* Ir3Si2 in P-3m1: DFT (PBEsol) near-Fermi-level density of states (DOS, window half-width ≈ 0.2 eV) 0.203 states/eV per atom
* W2VSe6 in C2/m: TASK magnetization M 0.12 μB per atom
* WMo5N3 in P3m1: hybrid DFT (HSE06) near-Fermi-level density of states (DOS, window half-width ≈ 0.2 eV) 0.385 states/eV per atom, Hill-averaged shear modulus GH 107.7 GPa, E_VRH 293.6 GPa, single-crystal elastic constant C11 529.4 GPa, single-crystal elastic constant C12 299.1 GPa, single-crystal elastic constant C13 233.5 GPa
* Rb2CdPbTe4 in P42/mcm: MS-B86bl (remark: doubtful: it includes the strain energy of another functional's geometry) heat of formation -0.54 eV atom⁻¹
* Mn3AuN in P-4m2, +1.5% isotropic strain within the (110) plane: PBEsol+DMFT long-time d-shell moment in the paramagnet (maximum over sites) 3.635 Bohr magnetons, maximum short-time (τ = 0) d-shell moment 3.784 Bohr magnetons
* ordered TiGe0.4Si0.6 in P2/m, pressure: 4.5 GPa: LAK calculated VBM–CBM gap 0.00 eV
* MnAg2 in C2/m: SevenNet-0 (machine-learned potential) atomic volume 17.0 Å³/atom
* pyrochlore Lu2V2O7, spin-paired calculation: DFT (r2SCAN) atomic volume 11.1 Å³/atom
* BaSrSTe in R3m: DFT (LDA) Debye temperature from elastic wave velocities 238.4 K
* SrMnP in P4/nmm, pressure: 3 GPa: DFT (PBEsol) volumetric change -6.232 %
* ordered Y2Te0.75Se0.25 in Amm2: DFT (PBEsol) atomic volume 25.5 Å³/atom
* LaZnAl2Ga in I4mm, fixed LaZnAl2Si cell: HSE03 (remark: doubtful) near-Fermi-level density of states (DOS, window half-width ≈ 0.2 eV) 0.194 states/eV per atom
* MnFe2 in Fmmm, +0.8% isotropic strain within the (001) plane: DFT (PBEsol) near-Fermi-level density of states (DOS, window half-width ≈ 0.2 eV) 1.187 states/eV per atom, Fermi velocity averaged over the Fermi surface 3.023 10⁵ m/s, spin polarization near the Fermi level 46.21 %, highest spin moment of any atom 2.076 Bohr magnetons, energy difference ΔE with respect to the unstrained lattice 1.979 meV per atom, average in-plane normal stress (+ tensile, − compressive) 3.572 GPa
* Mg6Si2NF in Fm-3m, +1.6% biaxial strain in the (111) plane, other dimensions held: DFT (r2SCAN) average nearest-neighbor distance ⟨dNN⟩ 2.280 Å, shortest Si nearest-neighbour distance 3.027 Å, first-shell Si bond distance (max.) 3.062 Å
* C14H10Cl4FeO2S7 in P-1: r2SCAN+D3(BJ) highest spin moment of any atom 3.875 Bohr magnetons
* CoIrHf3Si4 in Cm: PET-OMat-S (machine-learned potential) Hill-averaged shear modulus GH 68.96 GPa, E_VRH 181.8 GPa, polycrystalline Poisson's ratio ν (Hill average) 0.318, polycrystalline longitudinal sound velocity 4.956 km s⁻¹, polycrystalline shear wave velocity 2.562 km s⁻¹, Debye temperature from elastic wave velocities 340.4 K
* ZrNi2Ge in P63/mmc, +1.6% isotropic strain within the (0001) plane: PBEsol+DMFT long-time d-shell moment in the paramagnet (maximum over sites) 0.070 Bohr magnetons, maximum short-time (τ = 0) d-shell moment 1.018 Bohr magnetons, effective mass enhancement 1.216
* cubic perovskite KNbO3, uniaxial [001] strain of +1%: hybrid DFT (HSE06) calculated density 4.709 g/cm³, average nearest-neighbor distance ⟨dNN⟩ 2.156 Å, shortest O nearest-neighbour distance 1.987 Å, first-shell O bond distance (max.) 2.010 Å, avg. transverse strain εT -0.165 % [lab value: unstrained KNbO3 (cubic perovskite, Pm-3m): density = 4.634 g/cm³ (calculated from crystal structure)]
* TaVPt2 in P4/mmm, on the lattice of VCrPt2: DFT (PBEsol) calculated VBM–CBM gap 0.00 eV
* MoTiTe4 in P-6m2: LAK (remark: doubtful: it includes the strain energy of another functional's geometry) heat of formation -0.38 eV atom⁻¹
* CdHgZn2Te4 in Cm, -0.5% isotropic strain within the (001) plane: DFT (PBEsol) energy difference ΔE with respect to the unstrained lattice 0.451 meV per atom, average in-plane normal stress (+ tensile, − compressive) -0.335 GPa
* Ba5Sr3Ca2Zn2 in I4mm, I4mm order with 53% unlike pairs: rev-vdW-DF2 (remark: doubtful: it includes the strain energy of another functional's geometry) heat of formation -0.07 eV atom⁻¹
* Ruddlesden–Popper Sr3Ti2O7 in I4/mmm, -4.5% isotropic strain within the (110) plane: rigid-ion Morse (force field) atomic volume 12.3 Å³/atom [lab value: unstrained Sr3Ti2O7 (I4/mmm): volume = 12.92 Å³/atom (diffraction)]
* Al2W2O7 in C2/m, on the lattice of Al2Hf2O7: SCAN near-Fermi-level density of states (DOS, window half-width ≈ 0.4 eV) 0.479 states/eV per atom